Computed values

Task: estimate the GGA-PBEsol result for TaZrGe2Si2 (space group #5).
Answer: calculated density 8.241 g/cm^3, avg. NN distance rNN 2.626 Å, a-axis length 5.012 Å, cell length b 8.593 Å, cell parameter along the c axis 5.091 Å and β (conventional cell) 119.5 deg

Q: What does GGA-PBE give for NiPd2PtGe4 (space group #6) (-1.5% uniaxial strain along [100], other dimensions held)?
A: The density of states within about 0.2 eV of the Fermi energy is 0.325 states/eV per atom, the strain energy is 2.397 meV/atom and the σ (uniaxial, tension positive) is -3.178 GPa.

Task: estimate the SevenNet-0 (machine-learned potential) result for a sheet of PbSnCl4 (+4% uniaxial strain along a shortest lattice vector, other dimensions held).
Answer: strain energy 3.551 meV/atom and in-plane uniaxial stress (+ tensile, − compressive) 0.549 N/m

Q: What does GGA-PBE give for Sn3PbGe4 (space group #38)?
A: The average volume per atom is 30.7 Å³/atom.

In experiments on unstrained PbAu2 (Fd-3m), the volume is 20.75 Å³/atom (diffraction).
Task: estimate the r²SCAN result for hunchunite (PbAu2) (+0.8% biaxial strain in the (001) plane) (remark: doubtful: the k-mesh, or the interpolation on it, may be too coarse).
Answer: average volume per atom 21.8 Å³/atom

Q: What does r²SCAN give for MnBaO3 (space group #186) (no spin) (remark: doubtful: it includes the strain energy of another functional's geometry)?
A: The ΔE vs. FM start is 1565 meV per Mn atom.

Task: estimate the TPSS result for W3Ta2CN4 (space group #187) (remark: doubtful: it includes the strain energy of another functional's geometry).
Answer: formation energy from the elements -0.43 eV atom⁻¹

Q: What does PET-OMat-S (machine-learned potential) give for TiTaNb2Ir8 (space group R3m)?
A: The lowest optical-branch frequency at the BZ center (negative for an imaginary mode) is -99.11 cm-1.